HfCs2O3 (No. 63), temperature: 300
functional: HSE06
BTE-predicted c-direction phonon thermal conductivity κ_ph at room temperature in HSE06: 2.18 W/(m K)

Ta2Sc5B12 (No. 166)
functional: r2SCAN
highest zone-centre vibrational wavenumber excluding the longitudinal-optical (LO) shift: 847 cm^-1
min. optical phonon freq.: 56 cm^-1
r.m.s. frequency √⟨ω²⟩ of the vibrational modes: 501 cm^-1

Ge6W8Mo3As6Te6Se2S14 (P3), temperature: 300
functional: r²SCAN+rVV10
isotope-pure κ_ph at room temperature, averaged over directions (BTE, r2SCAN): 29.88 W/(m K)
four-phonon contribution to the total scattering rate of heat-carrying phonons at room temperature (BTE, r2SCAN): 7.0 %
phonon mean free path at which the normalized cumulative κ_L reaches 0.5 (BTE with r2SCAN, T = 300 K): 204.3 nm

V2CuK2O7 (No. 113)
functional: r²SCAN+rVV10
bulk modulus B: 44 GPa

TiO2 (Pbcn), gap: HSE06, wavelength: 589, thickness: 500
functional: r²SCAN with independent particles and HSE06's gap, at long wavelengths
n(0) (IPA): 2.43
static birefringence Δn (IPA): 0.102
lab value: TiO2 (phase not stated): refractive index = 2.7 (at 632 nm, 298 K); TiO2 (rutile, P42/mnm): size of the birefringence = 0.28 (single crystal, synthetic)

Cu2O3 (Fdd2), temperature: 600, bands: hse06, doping: 21
functional: Boltzmann transport at a constant relaxation time (r²SCAN's bands fitted to HSE06's, with spin-orbit coupling)
CRTA Seebeck coefficient α at a p-type doping level of 10²¹ cm⁻³ and 600 K: 259 μV K⁻¹
m*_cond (p = 10²¹ cm⁻³, T = 600 K): 5.99 m_0
complexity factor N_v*K* for p-type doping of 10²¹ carriers/cm³ at 600 K: 1.5
maximum p-type power factor at 600 K (τ = 10 fs): 31.5 μW/(cm K²)
peak thermoelectric power factor (PF) for holes along the most favourable axis at 600 K with a constant relaxation time of 10 fs: 41.2 μW/(cm K²)
p-type power factor anisotropy at 600 K (best-axis peak over worst-axis value at the same doping): 1.9

Ga5Sb2 (R-3m)
functional: rev-vdW-DF2
ρ_calc: 6.17 g cm⁻³
energy relative to the most stable decomposition products: 111 meV atom⁻¹
D(E_F): 0.45 per eV per atom

Hf7C5Cl4 (No. 164)
functional: PBEsol
ρ_calc: 9.42 g cm⁻³
energy relative to the most stable decomposition products: 9 meV atom⁻¹
D(E_F): 0.43 per eV per atom

Nb3CuO8 (No. 14)
functional: Boltzmann equation in r²SCAN
coherence fraction κ_C/(κ_P + κ_C) at room temperature from r2SCAN BTE calculations: 36.42 %
κ_L,max/κ_L,min (r2SCAN, 300 K): 1.7
minimum over directions of the r2SCAN lattice thermal conductivity (LTC) at room temperature: 1.50 W/(m K)
mode-averaged phonon linewidth normalized by frequency at room temperature with the r2SCAN meta-GGA: 4.0 %
direction-averaged lattice contribution to the thermal conductivity at room temperature from Boltzmann transport theory at the r2SCAN level: 2.00 W/(m K)

CdGeTe3 (No. 160)
functional: r²SCAN+D4
ρ_calc: 6.82 g cm⁻³
D(E_F): 0.575 per eV per atom

Be2LiBS4 (No. 82)
functional: r2SCAN
ρ_calc: 2.35 g cm⁻³
energy relative to the most stable decomposition products: 77 meV atom⁻¹
energy of cohesion: 4.39 eV/atom

Zn2Ge3Te5 (No. 160)
functional: r²SCAN with independent particles and HSE06's gap
spread of the absorption onset energy E_onset between polarisations: 0.03 eV
high-frequency dielectric constant ε_∞ in the independent-particle approximation: 18.98
photovoltaic efficiency limit for an absorber thickness of 30 nm: 23.9 %
absorption coefficient at 589 nm: 59.86 per μm

Ti2GeO6 (No. 60)
functional: r2SCAN
ρ_calc: 4.95 g cm⁻³
energy relative to the most stable decomposition products: 22 meV atom⁻¹
energy of cohesion: 6.17 eV/atom

CsCdTe2 (P21/c)
functional: r²SCAN+rVV10
ρ_calc: 5.28 g cm⁻³
energy relative to the most stable decomposition products: 191 meV atom⁻¹
energy of cohesion: 2.44 eV/atom
D(E_F): 0.22 per eV per atom

Ga2Zn (No. 164)
functional: r²SCAN+rVV10
ΔE_f: 0.09 eV/atom

WTiC2 (No. 166)
functional: r²SCAN, with independent particles
Im(ñ) of the film at 365 nm: 3.22
real part of the film's complex refractive index at 365 nm: 3.51

Ba4Y3AgAl4O15 (P63mc)
functional: r2SCAN
ρ_calc: 5.62 g cm⁻³
energy relative to the most stable decomposition products: 38 meV atom⁻¹
energy of cohesion: 6.18 eV/atom

MgZr3N2Cl6 (P3m1)
functional: HSE06
computed energy band gap: 0.00 eV

MoSi2N4 (P63/mmc)
functional: HSE06
ΔE_f: -1.00 eV/atom

BaSrOs2Ir2B4 (P-4m2)
functional: Meep, on r²SCAN
ER of the wire-grid polarizer (WGP) at 248 nm: 60.1 dB
pass-axis transmittance of the wire grid at 248 nm: 41 %

Sb3AsO6(01-11) (No. 166)
functional: r²SCAN+rVV10
surface energy σ: 0.27 J/m2

GeSe2 (No. 137)
functional: HSEsol
atomic volume: 25.5 Å³/atom

HfPt2S6 (No. 156)
functional: r²SCAN+rVV10
ρ_calc: 6.92 g cm⁻³
energy relative to the most stable decomposition products: 8 meV atom⁻¹
energy of cohesion: 5.04 eV/atom

Cs2PbSbF (R3m)
functional: r²SCAN+rVV10
magnetic moment: 0.00 Bohr magnetons per atom

Sn2RhCa(021) (No. 63)
functional: r2SCAN
workfunction: 3.49 eV

MgH2 (No. 64)
functional: rev-vdW-DF2
atomic volume: 11.6 Å³/atom
lab value: MgH2 (P42/mnm): volume = 10.27 Å³/atom (diffraction)

BiAl2Sb (No. 122)
functional: r²SCAN+rVV10
bulk modulus B: 52 GPa

NbTiCa2O6 (No. 14)
functional: r2SCAN
min. plasma freq. over all directions: 3.11 eV
intraband plasma frequency maximised over crystal directions: 3.33 eV
resistivity–mean free path product: 20.7 10⁻¹⁶ Ω m²
ρλ figure of merit along the optimum axis: 19.5 10⁻¹⁶ Ω m²
resistivity times electron mean free path along the axis where the product is largest: 22.0 10⁻¹⁶ Ω m²
rms Fermi velocity: 4.19 10⁵ m/s

Os5Zr4Sc(310) (No. 12)
functional: r2SCAN
workfunction: 3.88 eV

BeLiP (No. 186)
functional: r2SCAN
magnetic moment: 0.00 Bohr magnetons per atom

Rb4ZnGa12Sb4P6 (I-43m), (321) surface
functional: r2SCAN
remark: may be polar
surface energy σ: 0.64 J/m2

GaZn2CuSe4 (No. 82)
functional: r2SCAN
magnetic moment: 0.00 Bohr magnetons per atom